Simulation summary

## orthorhombic GaAgSe<sub>2</sub> (Ibam)
rev-vdW-DF2 results
average volume per atom: 23.0 Å³ per atom
observed: GaAgSe2 (I-42d): volume 24.42 Å³/atom (diffraction)

## tetragonal Ga<sub>3</sub>Au<sub>4</sub>La (P4/mmm)
r2SCAN results
average volume per atom: 20.1 Å³ per atom